Formula & Symmetry & Case & Functional & Theoretical E$_g$ [eV] & observed \\
\hline
Mo$_2$WSTe$_5$ & Cm & - & HSE & 1.24 & - \\
TlCsO$_2$ & R$\bar{3}$m & under biaxial strain of -2.25% in the (0001) plane & r2SCAN+D3(BJ)-ATM & 1.63 & - \\
AlCuTe$_2$ & I$\bar{4}$2d & - & GGA-PBEsol & 1.15 & band gap 2.06 eV (approximate) \\
YZn2Ge & P4/mmm & +2.4% biaxial strain in the (001) plane, other dimensions held & LDA & 0.00 & - \\
GaInTe & P3m1 & -2% [0001] uniaxial strain & AM05 & 0.00 & - \\
VPd2Au & P4/mmm & +0.75% uniaxial strain along [100] & HISS+SOC & 0.00 & - \\
ordered AlP$_{0.8}$Sb$_{0.2}$ & R3m & - & HSE & 0.58 & - \\
Cs4Cu4TeSe3 & Cm & - & HSE & 2.72 & - \\
trigonal As2 Li2 Rb1 Sc1 & P-3m1 & at the lattice parameters of RbLi2ScSb2 & LDA & 0.60 & - \\
Zn$_2$HgBeS$_4$ & R3m & - & DD-RSH-CAM & 2.47 & - \\
CuLa$_2$LiO$_2$S$_2$ & P$\bar{4}$m2 & - & PBEsol+D3 & 2.05 & - \\
SnGe$_3$Se$_3$Te & Pm & under biaxial strain of -0.8% in the (001) plane & HSE & 0.85 & - \\
Rh$_4$TaMg$_3$ & R$\bar{3}$m & - & PBEsol+DMFT & 0.00 & - \\
Zn$_2$Cd$_6$SSe$_7$ & P3m1 & - & HISS & 2.06 & - \\
ZrCs$_2$Br$_5$I & I4mm & under biaxial strain of -0.8% in the (100) plane & HLE17 & 2.41 & - \\
Al$_2$GaInN$_4$ & R$\bar{3}$m & pressure: 5 GPa & GGA-PBEsol & 2.19 & - \\
Cu2VS4 & P-42m & +0.8% biaxial strain in the (001) plane & r2SCAN+rVV10 & 0.00 & - \\
α-NaS & P$\bar{6}$2m & - & GGA-PBEsol & 0.78 & - \\
In$_2$SrS$_2$Se$_2$ & Cccm & - & r²SCAN & 2.44 & - \\
NbOCl$_2$Br & C2/m & pressure: 2 GPa & DD-r2SCANH & 3.74 & - \\
YLiSe$_2$ & I4$_1$/amd & in the LiYS$_2$ lattice & HSE & 2.03 & - \\
Ru$_3$Nb & I4/mmm & - & LAK & 0.00 & Ru3Nb (phase not stated): band gap 0 eV (a metal, no gap) \\
Mo$_2$TiZrN$_4$ & Pmmm & - & HSE & 0.00 & - \\
MgZn2WN4 & I-42m & - & LDA & 2.18 & - \\
Al$_2$NaS$_3$I & Cm & under biaxial strain of -2.25% in the (001) plane & DD-r2SCANH & 4.58 & - \\
ScCdAu4 & F-43m & - & optB88-vdW & 0.00 & - \\
ordered GaTe$_{0.5}$Se$_{0.5}$ & P$\bar{6}$m2 & +2.4% [11$\bar{2}$0] uniaxial strain & DD-r2SCANH+SOC & 0.91 & GaTe0.5Se0.5 (alloy, monoclinic, C2/m): band gap 1.8 eV (nanostructure, photoluminescence) \\
Zn$_2$CdMgO$_4$ & Amm2 & - & HSE & 2.29 & - \\
ordered Sn$_{0.75}$Si$_{0.25}$O$_2$ & Cmmm & - & HSE & 3.16 & - \\
In$_2$RbCsO$_4$ & I$\bar{4}$ & - & r²SCAN & 2.36 & - \\
Zn$_4$Rh$_2$ScLa$_5$ & I4mm & - & r²SCAN & 0.00 & - \\
Li$_2$TeSeO$_6$F$_2$ & Cm & - & r2SCAN+D3(BJ) & 3.39 & - \\